Calculated properties

B1WC run on chalcopyrite AgAlSe₂ finished: computed direct band gap = 2.195 eV [experimental value: band gap = 2.55 eV]
DFT (PBEsol) run on rhombohedral HgIn₄As₄S (#160), on the lattice of HgIn4P4S finished: lowest q = 0 optical phonon frequency ν_opt (minus sign if imaginary) = 16.28 cm^-1
DFT (r2SCAN) run on SnGe5S2Te4 (Cm), -2% uniaxial strain along [100] (remark: doubtful: the cells may differ in a second way, such as a distortion that only some of them made, so their differences needn't come from the stated change) finished: energy difference ΔE with respect to the unstrained lattice = -2.015 meV atom⁻¹, uniaxial stress (tension positive) = 1.787 GPa
AM05 run on tetragonal Li₂AlBSe₄ (#82) finished: average electron effective mass = 0.42 mₑ